Simulation summary

r²SCAN gives HfZrFe2 in P4/mmm a plasma frequency ωp of 3.94 eV, a root-mean-square Fermi velocity of 5.19 ×10⁵ m/s, a product of resistivity and mean free path of 17.2 ×10⁻¹⁶ Ω m², a ħω_p,min of 3.37 eV, a largest intraband plasma frequency of 4.19 eV and a resistivity × MFP along the best axis of 15.3 ×10⁻¹⁶ Ω m².
HSE gives Gd3Si2O8Br in Ima2, no. 46 a theoretical minimum direct band gap of 5.66 eV.
r²SCAN gives ScHf2Ga2 in P4/mbm, no. 127 a theoretical energy gap of 0.00 eV.
r²SCAN predicts that Y3Zn2Al9 in Immm, no. 71 has an unscreened Drude plasma frequency ħω_p of 4.03 eV, a smallest principal Drude plasma energy ħω_p of 3.69 eV, a lowest plasmon energy ħω_pl of 14.63 eV, a plasmonic figure of merit −ε′/ε″ at 633 nm of 0.03, a percentage of solar radiation absorbed by an opaque slab of 36 % and a T_lum (film thickness 10 nm) of 15 %.
r²SCAN predicts that AcBeBrF4 in C2/m, no. 12 has a principal EFG component Vzz at the Br site of 7.09 ×10²¹ V/m², a Br quadrupolar asymmetry parameter ηQ of 0.45, a magnitude of the Br quadrupole coupling constant of 52.9 MHz and a highest nuclear quadrupole resonance frequency of bromine of 27.3 MHz.
r²SCAN+rVV10 predicts that CsCdIBr2 in P2_1/m, no. 11 has an energy above the convex hull of 53 meV per atom, a cohesive energy of 2.64 eV per atom, a crystal density of 4.58 g/cm3 and a formation energy with SOC of -1.326 eV per atom.
HSE gives Fe2TiO5 (ferric titanate) in C2/c, no. 15 a theoretical minimum direct band gap of 3.44 eV. As measured, Fe2TiO5 (alloy, Cmcm) has a smallest direct gap of 2.16 eV (diffuse reflectance).
r²SCAN gives ordered ScPdGa0.5Al1.5 in Cm, no. 8 a real part of the dielectric function at 633 nm of -2.9 and an Im(ε) at 633 nm of 20.
r²SCAN+SOC gives C14H16N2 in P2_1/c, no. 14 a band gap Eg including spin-orbit coupling (r2SCAN) of 3.27 eV.
r²SCAN shifted to the HSE06 gap predicts that Cs2RhAgH6 in P-3m1 has a refractive index in the long-wavelength limit of 1.93, an ε_inf of 3.73, a real part of the complex refractive index at 589 nm of 2.01, a birefringence Δn at long wavelengths of 0.204, a birefringence value (Δn) at λ = 589 nm of 0.273 and an Abbe's number of 15.
r²SCAN gives C6H8Cl2N2O2Zn in Pc, no. 7 a r2SCAN-calculated gap in the absence of spin-orbit effects of 4.87 eV.
HSE gives CsRb2V3F12 in P-1 a magnitude of the largest V magnetic moment within atomic spheres of 1.52 μB.
r²SCAN+SOC gives Ca3GeSi2O9 in P-1, no. 2 a VB spin splitting of 0.00 meV, a spin-splitting coefficient αVB of 0.00 eV Å, a conduction band spin-splitting energy of 0.00 meV and a conduction-band spin-splitting coefficient α of 0.00 eV Å.
HSE predicts that KEu2I5 in P21/c has a theoretical minimum direct band gap of 3.48 eV and a theoretical band-gap energy (incl. SOC) of 3.16 eV.
r²SCAN+rVV10 gives ordered SnSb0.8As0.2 in I4/mmm, no. 139 an EF-referenced center of mass of the occupied Sb 5p partial DOS of -3.00 eV, an arsenic 4s occupation number per atom of 1.7, an EF-referenced center of mass of the occupied As 4s partial DOS of -10.50 eV, an arsenic 4p occupation number per atom of 3.6 and an EF-referenced center of mass of the occupied As 4p partial DOS of -2.73 eV.
r²SCAN gives Ni7PdSi8 in P-1 an average QTAIM charge of Ni of -0.47 e, an average QTAIM charge of Pd of -0.88 e and an average QTAIM charge of Si of 0.52 e.